First-principles data

cubic Al<sub>2</sub>RuTi in F-43m, +0.75% biaxial strain parallel to (111); MVS; calculated bandgap energy 0.88 eV
trigonal PtSn<sub>2</sub>S<sub>3</sub>Se<sub>3</sub> in P3m1, uniaxial ε_[1-100] = +1%, ε<sub>⊥</sub> = 0; HSE06+D3; calculated bandgap energy 0.94 eV
cubic Ag<sub>7</sub>Co in Fm-3m; EAM (force field) (remark: not the ground state); V/N 16.4 Å³/atom
trigonal Sn<sub>4</sub>TeS<sub>7</sub> in P3m1, +3% equibiaxial strain in (0001), other strain components zero; rVV10; average electron effective mass 0.10 m0
trigonal K<sub>5</sub>CsAs<sub>2</sub> in P3m1, keeping the CsK<sub>5</sub>P<sub>2</sub> lattice; revPBE0; calculated lowest direct band-gap energy E<sub>dir</sub> 1.572 eV
triclinic C<sub>32</sub>H<sub>34</sub>N<sub>2</sub>O<sub>2</sub>Te<sub>2</sub> in P-1; r2SCANh; calculated bandgap energy 1.00 eV
monoclinic Cu<sub>2</sub>SiSe<sub>3</sub> in Cc; DFT-r2SCAN; minimum first-shell distance around Cu 2.385 angstrom; distance from Cu to its farthest first-shell neighbor 2.461 angstrom
cubic PbS in Pm-3m, external pressure of 3 GPa; DFT-PBEsol; V/N 22.0 Å³/atom; vs observed: PbS (Fm-3m) at ambient pressure: volume 25.91 Å³/atom (150 K, diffraction)
rhombohedral H<sub>6</sub>SeSBr<sub>2</sub> in R3m; HSE06+D3 (remark: doubtful); orientationally averaged effective hole mass (harmonic average) 0.808 m0
orthorhombic Ir<sub>2</sub>Co<sub>2</sub>Hf<sub>3</sub>Si<sub>5</sub> in Pmm2; DFT-PBEsol; formation energy per atom -0.71 eV/atom
monoclinic C<sub>13</sub>H<sub>11</sub>Br<sub>2</sub>N<sub>2</sub>Sb in Cm, external pressure of 8 GPa; DFT-r2SCAN; V/N 9.3 Å³/atom; vs observed: C13H11Br2N2Sb (Cm) at ambient pressure: volume 12.23 Å³/atom (120 K, diffraction)
trigonal RuTiBaO<sub>6</sub> in P-31m; DFT-r2SCAN; V/N 14.8 Å³/atom
HfTiMoPd in P4mm, +3.6% biaxial strain in the (001) plane; DFT-r2SCAN; a 3.366 angstrom; c-axis lattice parameter 6.221 angstrom; theoretical density 10.10 g/cm³; mean distance to the closest neighbouring atom 2.807 angstrom; minimum first-shell distance around Hf 2.864 angstrom; distance from Hf to its farthest first-shell neighbor 3.366 angstrom
LiNbO3-type ZnGeO<sub>3</sub>, -2.4% biaxial strain parallel to (11-20); DFT-HSE06; calculated bandgap energy 3.98 eV
KNi2Te2 in I4/mmm; DFT (LDA); V/N 22.2 Å³/atom
orthorhombic Ti<sub>2</sub>WHfSi<sub>4</sub> in Pmm2, external pressure of 9 GPa; PET-MAD-S 1.6 (machine-learned potential); V/N 14.6 Å³/atom